Ag2Al [P-62m]
functional: r2SCAN meta-GGA
electrical resistivity at 300 K: 7.2 uOhm cm
experiment: Ag2Al (P63/mmc): resistivity 29.7 μΩ cm (298 K)

ordered BeCd0.5Zn0.5Te2 [P3m1]
functional: DFT (PBEsol)
mean atomic volume: 26.3 Å³ per atom

BaZn2Si2 [I4/mmm]
functional: TM
E_f: -0.35 eV per atom

LiYTe2 [P3m1]
functional: RPA@r2SCAN
E_f: -1.51 eV per atom

Ru2Pt [I4/mmm]
functional: PET-OMat-S (machine-learned potential)
E_f: -0.01 eV per atom

Sc3CdGa2 [P4/mmm]
functional: optB88-vdW
average DOS within approximately ±0.2 eV of the Fermi level: 0.644 states/eV per atom

ScInAlN3 [P3m1]
functional: LAK
mean atomic volume: 11.0 Å³ per atom

Rb2LiOCl [P4/mmm]
functional: r2SCAN meta-GGA
density ρ: 3.176 g/cm^3
mean nearest-neighbour distance: 2.557 Å
cell parameter a: 5.709 Å
c-axis lattice parameter: 3.679 Å
⟨d⟩ from the Rb site to its 2 NNs: 2.854 Å

LiAg2Al [Fm-3m]
functional: optB88-vdW
mean atomic volume: 15.8 Å³ per atom
experiment: volume 15.74 Å³/atom (diffraction)

VTe2 [P6_3mc]
functional: rVV10+SOC
magnetic moment: 0.39 μ_B/atom

CdI2-type HfS2, -1.5% uniaxial deformation along [11-20]
functional: BEEF-vdW
mean atomic volume: 23.9 Å³ per atom

NaInSnF6 [P312], -0.5% isotropic strain within the (0001) plane
functional: r2SCAN meta-GGA
E(ε) − E(0): 0.119 meV/atom
mean biaxial stress (tension positive): -0.211 GPa

Sr2Ag [I4/mmm]
functional: r2SCAN meta-GGA
mean Fermi speed: 4.289 10⁵ m/s
unscreened plasma energy averaged over polarisation directions: 4.135 eV
free-carrier plasma energy in the ab plane: 4.054 eV
intraband plasma energy for polarisation parallel to the c axis: 4.294 eV
bulk resistivity × MFP, directional mean: 17.07 10⁻¹⁶ Ω m²
ρ0λ within the basal plane: 16.75 10⁻¹⁶ Ω m²

AgGaSe2 [P42/m]
functional: DFT (PBEsol)
calculated band-gap energy: 1.98 eV
experiment: AgGaSe2 (I-42d): band gap 1.7 eV (optical absorption edge)

VIr2Zn [P4/mmm], +2% isotropic strain within the (001) plane
functional: r2SCAN meta-GGA
cell parameter a: 2.882 Å
c-axis lattice parameter: 6.670 Å
density ρ: 15.01 g/cm^3
mean nearest-neighbour distance: 2.619 Å
shortest Ir–neighbor distance in the first coordination shell: 2.605 Å
first-shell Ir bond distance (max.): 2.882 Å

In3PSb2 [P3m1]
functional: HSE06 hybrid DFT
average DOS within approximately ±0.2 eV of the Fermi level: 0.021 states/eV per atom

SnGe9 [Imm2]
functional: r2SCAN meta-GGA
average DOS within approximately ±0.4 eV of the Fermi level: 0.027 states/eV per atom

CoNiCu2 [I-4m2]
functional: DFT (PBEsol)
E_f: 0.12 eV per atom

SiC [P4_2/mnm], -1.6% isotropic strain within the (001) plane
functional: r2SCAN meta-GGA
calculated band-gap energy: 2.44 eV
experiment: unstrained SiC (4H, P63mc): band gap 3.26 eV (300 K)

Sr2MgSe3 [P-3m1]
functional: DFT (PBEsol)
ΘD (elastic): 277.4 K

Co6ZnGaSn4 [P6/mmm]
functional: HSE06 hybrid DFT
remark: doubtful
mean atomic volume: 17.2 Å³ per atom

Sn4PbS2Se3 [Imm2]
functional: DFT (PBEsol)
remark: doubtful: differences from other cells or methods may come from unequal k-meshes, smearings or other settings
highest Gamma-point phonon wavenumber of the calculated cell: 191.7 cm^-1

SmOsGe3 [I4mm]
functional: PET-OMat-S (machine-learned potential)
min. optical phonon freq. at Γ (imag. as negative): 77.69 cm^-1

YInSc2Te2 [P4mm], +0.8% biaxial strain in the (001) plane
functional: LDA+SOC
average DOS within approximately ±0.2 eV of the Fermi level: 1.001 states/eV per atom

Sn2PbSi [P3m1]
functional: r2SCAN meta-GGA
min. optical phonon freq. at Γ (imag. as negative): 23.45 cm^-1

Cu2CoCrO4 [C2/m], +1.2% biaxial strain in the (001) plane
functional: DFT (PBEsol)
mean atomic volume: 10.2 Å³ per atom

IrGe [P2_13]
functional: DFT-LDA
mean atomic volume: 14.2 Å³ per atom
experiment: IrGe (Pnma): volume 15.37 Å³/atom (diffraction)

CoPt8 [I4/mmm], +1.5% biaxial strain in (001), no Poisson relaxation
functional: DFT (PBEsol)
magnetic moment: 0.45 μ_B/atom

Hf2VCN2 [Cm]
functional: PET-OMat-S (machine-learned potential)
E_f: -0.96 eV per atom

ZrCo2As2 [I4/mmm]
functional: MS-PBEl
remark: doubtful: it includes the strain energy of another functional's geometry
E_f: -0.56 eV per atom

ScYAlN3 [P-3m1], lattice parameters set to ScInAlN3 values
functional: DFT-LDA
average DOS within approximately ±0.4 eV of the Fermi level: 0.029 states/eV per atom

Ba4Hf3ZrO12 [P4/mmm]
functional: AM05
mean atomic volume: 14.4 Å³ per atom